According to HSE06, Li3Ag2Cu (space group Amm2) (-2% biaxial strain in the (001) plane) has a calculated electronic band gap of 0.0 eV.

According to HSE06, rock-salt zinc monoxide (+1.5% uniaxial strain along [001], other dimensions held) has a calculated Eg (direct) of 3.728 eV, a total energy per atom referenced to zero strain of 1.643 meV/atom and a uniaxial normal stress (compression negative) of 3.510 GPa. In the lab, unstrained ZnO (P63mc) shows a band gap of 3.2 eV (bulk).

At the rVV10 level, VW2Se6 (space group P-31m) shows a V/N of 21 Å³/atom.

At the WC level, LiHg2GaSe4 (space group I-4) shows a C13 of 39.66 GPa, a C33 of 57.39 GPa, a C44 of 17.68 GPa, a Voigt-Reuss-Hill Poisson ratio ν_VRH of 0.366, a longitudinal sound velocity vl (polycrystalline) of 3.170 km/s and a polycrystalline transverse sound velocity of 1.456 km/s.

According to LDA (VWN), L10 NiPt (space group P4/mmm) (+3% shear strain between [001] and [100]) has a near-Fermi-level density of states (DOS, window half-width ≈ 0.2 eV) of 1.755 states/eV per atom, a ⟨vF⟩ of 2.877 10⁵ m/s, a spin polarization P close to the Fermi level of -32.84 % and a maximum local spin moment of 0.603 μB. Experimentally, unstrained Ni0.5Pt0.5 (alloy, Fm-3m) has an ordered moment of 0.28 μB (for Ni, magnetic diffuse neutron scattering).

At the PBEsol+DMFT level, Cr2TaNbC4 (space group Imma) (Imma order with 62% unlike pairs) (remark: not the ground state) shows a largest long-lived d-shell local moment in the paramagnetic state of 1.850 μB and a maximum short-time (τ = 0) d-shell moment of 2.515 μB.

According to MACE-MPA-0 (machine-learned potential), TaCr2B4 (space group Immm) has a B0 of 289 GPa.

At the r²SCAN level, WTa (space group Cmme) (on the lattice of WMo) shows a mean NN distance of 2.701 Å and an average of the 8 shortest interatomic distances from the Ta site of 2.758 Å.

According to revTPSS, MgTaCo4Ga2 (space group P4/mmm) has a near-Fermi-level density of states (DOS, window half-width ≈ 0.2 eV) of 0.525 states/eV per atom, a spin polarization P close to the Fermi level of 66.95 % and a maximum local spin moment of 0.390 μB.

At the r²SCAN level, MgHg3Se4 (space group Amm2) shows a V/N of 29 Å³/atom.

According to CHGNet 0.3.0 (machine-learned potential), Mg2Cu (space group Fm-3m) has a longitudinal sound velocity vl (polycrystalline) of 4.282 km/s, a polycrystalline transverse sound velocity of 1.956 km/s and a θD^el of 240.8 K.

According to HSE06, AgScSeS (space group R3m) (on the lattice of AgInSeS) has a calculated electronic band gap of 2.2 eV.

At the HSE06 level, Mo (space group P6/mmm) shows a calculated electronic band gap of 0.0 eV. Measurements on Mo (Im-3m) find a band gap of 0 eV (a metal, no gap).

At the PET-OMat-S (machine-learned potential) level, Cu2CoPbSe4 (space group I-42m) shows a frequency of the lowest Γ-point optical mode (negative values denote imaginary frequencies) of 47.78 cm⁻¹.

According to TASK, CFN (space group Imm2) has a me* of 0.93 m_0.

At the evGW@r²SCAN level, yttrium orthoscandate (space group Pmn2_1) shows a calculated Eg (direct) of 4.496 eV.